Simulation summary

At the PBEsol level, CoBi2SnO6 (R3) shows a lattice constant a of 5.695 Å, a lattice parameter c of 13.96 Å, a theoretical density of 8.787 g cm⁻³ and a mean nearest-neighbour (NN) spacing of 2.099 Å.
According to optB86b-vdW, CuCl (I41/amd) has a calculated min. direct gap of 1.503 eV. In experiments on CuCl (F-43m), the band gap is 3.4 eV.
According to LDA, WMo (Cmme) (+2% biaxial strain parallel to (010), zero out-of-plane strain) has an electronic density of states near the Fermi level (within about 0.2 eV) of 0.554 states/eV per atom and an average electron speed at the Fermi level of 7.060 10⁵ m/s.
According to PET-OMat-S (machine-learned potential), BaSrTi2O6 (Fm-3m) (-0.75% uniaxial strain along [111]) has a mean atomic volume of 12.6 A^3/atom.
According to PBEsol, Pb2ZrTiO6 (I4/m) (+2% biaxial strain in the (110) plane, other dimensions held) has a calculated E_gap of 2.07 eV.
At the PBE level, YGaAl2N4 (P3m1) (-1% uniaxial strain along [0001]) shows a static dielectric constant ε0 of 11.4.
At the PBE+D3(BJ) level, Ga4TeSe2S (P3m1) (remark: doubtful) shows a theoretical density of 4.908 g cm⁻³ and a lattice parameter c of 15.99 Å.
According to MACE-MPA-0 (machine-learned potential), SnGe2SiO8 (Imm2) (external pressure of 8 GPa) has a mean atomic volume of 9.6 A^3/atom.